Computed values

Within HISS, AsB₆P₂Sb₃ (P3m1) (under biaxial strain of -2.4% in the (101̄0) plane, other dimensions fixed) is found to have a calculated smallest direct gap of 1.432 eV, an energy relative to the unstrained cell of 21.22 meV/atom and a mean in-plane stress, positive in tension of -10.20 GPa.
Within HSE06 hybrid DFT, LaO₆PbSb (P312) (under 20 GPa) is found to have a calculated smallest direct gap of 4.314 eV.
Within r²SCANh, SnSi2 (I41/amd) (-2.25% biaxial strain in the (001) plane, other dimensions held) (remark: doubtful) is found to have a calculated smallest direct gap of 0.717 eV.
In experiments on Ba2In2O5 (Ima2), the optical gap is 2.94 eV (at an unstated temperature, by diffuse reflectance spectroscopy, on a polycrystal). Within DD-PBE0+SOC, Ba2In2O5 (Ima2) (+1% biaxial strain in the (001) plane) is found to have a calculated smallest direct gap of 2.744 eV.